Calculated properties

When trigonal La₉In₃O₂ (P3̄m1, trigonal) is calculated with r²SCAN, the calculated band gap Eg is 0.00 eV.

When PdSeS (alloy, Pbca) is measured, the band gap is 0.65 eV. When orthorhombic PdSeS (P2₁2₁2₁, orthorhombic) is calculated with HSE06, the calculated band gap Eg is 0.83 eV.

We ran HSE06+D3 on Na2SiO3 (Cmc21) and found that its calculated band gap Eg is 5.93 eV.

We ran HSE06+D3 on rhombohedral Bi₂GeS₄ (R3̄m, rhombohedral) and found that its calculated band gap Eg is 1.04 eV.

We ran HSE06 on Al16Ti7TaO40 (Fmm2) and found that its calculated band gap Eg is 0.00 eV.

When tetragonal CuIn₃As₂Se₂ (P4̄m2, tetragonal) is calculated with HSE06 with spin-orbit coupling, the calculated band gap Eg is 0.38 eV.

Experimentally, BaTi2O5 (C2) has a band gap of 3.4 eV (single crystal, optical absorption edge). When orthorhombic BaTi₂O₅ (Pnma, orthorhombic) is calculated with HSE06, the calculated band gap Eg is 4.70 eV.

We ran r²SCAN on Hf2CoGe2 (C2/m) and found that its calculated band gap Eg is 0.00 eV.

We ran GW (G₀W₀@HSE06) on orthorhombic Sr₂BeP₂ (Cmc2₁, orthorhombic) (start: HSE06) and found that its calculated band gap Eg is 0.74 eV.

When monoclinic NaCuZnGa₃ (C2/m, monoclinic) is calculated with r²SCAN, the calculated band gap Eg is 0.00 eV.

When triclinic (SeBrF₅)(SeF₆)₁₁ (P1, triclinic) is calculated with optB86b-vdW, the calculated band gap Eg is 1.76 eV.

Experimentally, ZnTe0.5Se0.5 (alloy, F-43m) has a band gap of 2.3 eV. When rhombohedral ordered ZnTe₀.₅Se₀.₅ (R3m, rhombohedral) is calculated with G0W0 with spin-orbit coupling, the calculated band gap Eg is 1.65 eV.